Simulation summary

Q: What does r2SCAN give for Cd4Se5Sn(001) (I4/mmm, #139) (14.2 Å thick layer)?
A: The calculated band gap Eg is 0.0 eV.

Q: What does HISS give for Ba5Bi2O2(010) (C2/m, #12) (8.3 Å thick layer)?
A: The ionisation energy is 2.4 eV.

Task: estimate the HSE06 result for ordered Ga0.2Al0.8P0.4As0.6(100) (Imm2, #44) (7.9 Å thick layer).
Answer: calculated minimum direct energy gap 2.383 eV

Task: estimate the HSE06 result for RuSiZn2(10-10) (P63/mmc, #194) (3.4 Å thick layer) (remark: doubtful).
Answer: electronic DOS in a window of about ±0.2 eV centered on the Fermi energy 0.337 states/eV per atom

Q: What does r2SCAN give for the neutral Ag vacancy (V_{Ag}) in AgCuMgY (F-43m, #216) (simulation box of 32 atoms)?
A: The mean outward NN displacement Δr around the defect is -0.058 Å and the greatest distance moved by any host atom is 0.229 Å.

Q: What does r2SCAN give for a P-for-C substitution (P_{C}) (next to 4 Si) in ordered Ge0.5Si2.5C (P3m1, #156) (1 out of 8)?
A: The electronic DOS in a window of about ±0.4 eV centered on the Fermi energy is 0.170 states/eV per atom.

Q: What does EAM (force field) give for γ′-AlNi3 (Pm-3m, #221)?
A: The V/N is 12 A^3/atom.

Q: What does r2SCAN give for a neutral Fe vacancy (next to 11 Fe and 3 Rh) in Fe7Rh (R-3m) (32-atom cell)?
A: The mean outward NN displacement Δr around the defect is -0.036 Å and the greatest distance moved by any host atom is 0.115 Å.

Q: What does AM05 give for NbSe4Y (C2/c, #15)?
A: The calculated band gap Eg is 0.0 eV.

Q: What does PBEsol give for the (11-20) surface of Ni2AgAl3 (P3m1) (6.9 Å film) (remark: doubtful)?
A: The electronic DOS in a window of about ±0.2 eV centered on the Fermi energy is 0.522 states/eV per atom.

Task: estimate the PET-OMat-S (machine-learned potential) result for a Pt-for-Ni substitution (Pt_{Ni}) in AlNiRh2 (Fm-3m, #225) (1 out of 8).
Answer: substitutional energy 0.5 eV

Q: What does GFN1-xTB (tight binding) give for diamond (C)?
A: The polycrystalline longitudinal elastic wave velocity vl is 18.36 km/s, the aggregate shear-wave velocity VS is 11.91 km/s and the θD from the mean sound velocity is 2195 K.
When C (Fd-3m) is measured, the longitudinal speed of sound is 18000 m/s, or 18 km/s (diamond), the transverse speed of sound is 12.35 km/s (295 K, Voigt-Reuss-Hill average of measured elastic constants) and the Debye temperature is 1860 K (diamond, approximate value).